Ba4La2Cu5TaO14 (space group #127) by PBEsol -> average volume per atom 14.1 Å3/atom
K7CuTa8O24 (space group #99) by r²SCAN -> average volume per atom 12.7 Å3/atom
LiTiV2F15 (space group P21) by r²SCAN+U+rVV10 -> average volume per atom 11.8 Å3/atom
RbSc15O4 (space group #194) by r²SCAN -> average volume per atom 19.9 Å3/atom
Ga2Al7 (space group R-3m) by r²SCAN -> average volume per atom 16.3 Å3/atom
LaAg2Cd8Sn (space group #141) by r²SCAN -> average volume per atom 22.2 Å3/atom
Mg13InTe7Se7 (space group #146) by HSEsol -> average volume per atom 29.6 Å3/atom
ScZr3C3O (space group Amm2) by r²SCAN -> average volume per atom 12.7 Å3/atom
CsSc5Hf2Te12 (space group P-3) by r²SCAN+rVV10 -> average volume per atom 35.1 Å3/atom
MnAuCd (space group I4mm) by r²SCAN -> average volume per atom 17.9 Å3/atom
scheelite-type gadolinium arsenate by r²SCAN -> average volume per atom 12.1 Å3/atom
Mo2FeAl3 (space group #166) by r²SCAN -> average volume per atom 14.0 Å3/atom
CaBe31Te32 (space group #215) by r²SCAN -> average volume per atom 23.3 Å3/atom
Nd3NS3 (space group #62) by r²SCAN -> average volume per atom 23.3 Å3/atom
BiNb2O6 (space group #146) by r²SCAN -> average volume per atom 13.9 Å3/atom
Dy3Co11B4 (space group #191) by r²SCAN -> average volume per atom 11.7 Å3/atom [experiment: volume = 11.96 Å³/atom (diffraction)]